Within G0W0@r²SCAN, SrCaNCl [R-3m] (start: r²SCAN) is found to have a minimum direct band gap E_g (G0W0 on r2SCAN) of 3.66 eV and an energy difference between the lowest direct and fundamental quasiparticle gaps (G₀W₀, r²SCAN starting point) of 0.00 eV. thallium indium sulfide (TlInS2) [I-4m2] (start: r²SCAN) was studied in G0W0@r²SCAN, where its minimum direct band gap E_g (G0W0 on r2SCAN) equals 2.75 eV and its energy difference between the lowest direct and fundamental quasiparticle gaps (G₀W₀, r²SCAN starting point) equals 0.32 eV. Experiment gives TlInS2 (monoclinic layered, C2/c) a smallest direct gap of 2.28 eV (300 K, optical measurements). Within G0W0@r²SCAN, magnesium vanadium nitride (Mg2VN3) [Cmc21] (start: r²SCAN) is found to have a minimum direct band gap E_g (G0W0 on r2SCAN) of 3.68 eV and an energy difference between the lowest direct and fundamental quasiparticle gaps (G₀W₀, r²SCAN starting point) of 0.39 eV. Within G0W0@r²SCAN, NaPF6 [Fm-3m] (start: r²SCAN) is found to have a minimum direct band gap E_g (G0W0 on r2SCAN) of 13.48 eV and an energy difference between the lowest direct and fundamental quasiparticle gaps (G₀W₀, r²SCAN starting point) of 0.00 eV. KBaAsO4 [Pnma] was studied in G0W0@r²SCAN, where its minimum direct band gap E_g (G0W0 on r2SCAN) equals 7.22 eV and its energy difference between the lowest direct and fundamental quasiparticle gaps (G₀W₀, r²SCAN starting point) equals 0.00 eV. LiSiON [Pca21] was studied in G0W0@r²SCAN, where its minimum direct band gap E_g (G0W0 on r2SCAN) equals 8.33 eV and its energy difference between the lowest direct and fundamental quasiparticle gaps (G₀W₀, r²SCAN starting point) equals 0.00 eV. Within G0W0@r²SCAN, radium titanium sulfide (RaTiS3) [Cmc21] (start: r²SCAN) is found to have a minimum direct band gap E_g (G0W0 on r2SCAN) of 1.09 eV and an energy difference between the lowest direct and fundamental quasiparticle gaps (G₀W₀, r²SCAN starting point) of 0.00 eV. KSbF6 [Fm-3m] was studied in G0W0@r²SCAN, where its minimum direct band gap E_g (G0W0 on r2SCAN) equals 11.52 eV and its energy difference between the lowest direct and fundamental quasiparticle gaps (G₀W₀, r²SCAN starting point) equals 0.00 eV. SrZrN2 [R-3m] was studied in G0W0@r²SCAN, where its minimum direct band gap E_g (G0W0 on r2SCAN) equals 1.69 eV and its energy difference between the lowest direct and fundamental quasiparticle gaps (G₀W₀, r²SCAN starting point) equals 0.53 eV. LuSn2NbO6 [R3m] was studied in G0W0@r²SCAN, where its minimum direct band gap E_g (G0W0 on r2SCAN) equals 4.05 eV and its energy difference between the lowest direct and fundamental quasiparticle gaps (G₀W₀, r²SCAN starting point) equals 0.00 eV. Within G0W0@r²SCAN, GaAsO3 [R-3] (start: r²SCAN) is found to have a minimum direct band gap E_g (G0W0 on r2SCAN) of 6.15 eV and an energy difference between the lowest direct and fundamental quasiparticle gaps (G₀W₀, r²SCAN starting point) of 0.19 eV. Sr3TeS2 [P-3m1] (start: r²SCAN) was studied in G0W0@r²SCAN, where its minimum direct band gap E_g (G0W0 on r2SCAN) equals 3.89 eV and its energy difference between the lowest direct and fundamental quasiparticle gaps (G₀W₀, r²SCAN starting point) equals 0.63 eV.